Formula  Symmetry  Case  Method  Remark  Result  expt.
CdZn3S2Se2  R3m  same cell size and shape as MgZn3S2Se2  MS0  -  calculated lowest direct band-gap energy E_dir 1.365 eV  -
CaO2 (calcium peroxide)  Immm  -  r2SCAN+D4  -  calculated lowest direct band-gap energy E_dir 3.126 eV  -
Ge2Sn  Imm2  -  DFT (PBEsol)  without LO-TO splitting  highest phonon wavenumber at q = 0 (without LO–TO splitting) 262 cm⁻¹  -
CoInSb  F-43m  -  DFT (r2SCAN)  -  D_calc 8.450 g/cm³; ⟨d_NN⟩ 2.662 Å; cell parameter a 6.147 Å; mean distance d_avg of the 4 nearest atoms from the In site 2.662 Å  -
TiNbCN  P21/m  -  PET-OMat-S (machine-learned potential)  -  cell volume per atom 11 Å³/atom  -
TiRhCu  C2/c  +4.5% biaxial strain parallel to (010)  DFT (PBEsol)  -  cell volume per atom 14 Å³/atom  -
rock-salt cadmium(II) oxide  -  -0.8% biaxial strain parallel to (001)  TM  -  calculated band gap 0.0 eV  unstrained CdO (rocksalt, Fm-3m): band gap 0.84 eV (300 K, indirect)
FeNi4  Immm  -1.5% biaxial strain parallel to (100)  WC  -  calculated band gap 0.0 eV  -
LiSrAs  P4/nmm  -  DFT-LDA  without LO-TO splitting  highest phonon wavenumber at q = 0 (without LO–TO splitting) 401 cm⁻¹  -
InGa3BBi5  R3m  -  BLYP  -  electronic DOS in a window of about ±0.2 eV centered on the Fermi energy 0.218 states/eV per atom  -
B2AsSb  P-4m2  -1.5% uniaxial strain along [001]  hybrid DFT (HSE06)  -  calculated band gap 1.3 eV  -
GaAl4P5  I-4m2  -  DFT (r2SCAN)  -  D_calc 2.693 g/cm³; ⟨d_NN⟩ 2.370 Å; cell parameter a 3.872 Å; cell parameter along the c axis 27.35 Å; mean distance d_avg of the 4 nearest atoms from the P site 2.370 Å  -
Cd2HgZnSe4  P-4m2  -  DFT (PBEsol)  -  D_calc 6.232 g/cm³; ⟨d_NN⟩ 2.573 Å; cell parameter a 4.222 Å; cell parameter along the c axis 12.06 Å; mean distance d_avg of the 4 nearest atoms from the Se site 2.596 Å  -
MgHg2Zn3S6  P3m1  -  DFT (PBEsol)  -  cell volume per atom 22 Å³/atom  -
ScSbO4  Cmmm  -2% biaxial strain in the (010) plane  DFT (PBEsol)  -  energy relative to the unstrained structure 17.84 meV per atom; mean in-plane normal stress in the tension-positive convention -12.32 GPa  -
Sn2GeSi5  P3m1  +0.8% biaxial strain in the (0001) plane  WC  -  calculated band gap 0.0 eV  -
BaAg2Ge2  I4/mmm  -  PET-OMAD-S (machine-learned potential)  -  heat of formation -0.4 eV/atom  -
L12 Ag3Mg  Pm-3m  -  r2SCAN+D3(BJ)  -  cell volume per atom 17 Å³/atom  volume 17.34 Å³/atom (diffraction)
CdP2  P-3m1  -  hybrid DFT (HSE06)  -  calculated band gap 0.0 eV  CdP2 (phase not stated): band gap 2.02 eV
Ti2Ta2Ru  I4/mmm  -  PET-OMat-S (machine-learned potential)  -  lowest optical phonon frequency at Γ (imaginary shown as negative) 88.79 cm⁻¹  -
Li2ReCl6  R-3  -  PBEsol+SOC  -  maximum atom-resolved spin moment 2.203 μB; maximum on-site orbital magnetic moment (absolute value) 0.077 μB  -
MgSbSe2I  C2/m  -  PBEsol+D3(BJ)  -  calculated band gap 1.2 eV  -
WMoPt2  Pmmm  -  DFT (PBEsol)  -  Poisson's ratio from the Hill-averaged bulk and shear moduli 0.280; longitudinal acoustic velocity (polycrystalline average) 5.345 km/s; transverse acoustic velocity v_T in polycrystalline form 2.953 km/s; Debye temperature from elastic constants 397.2 K  -
CaB2C2  Pnnm  -  MACE-MPA-0 (machine-learned potential)  -  lowest optical phonon frequency at Γ (imaginary shown as negative) 117.8 cm⁻¹  -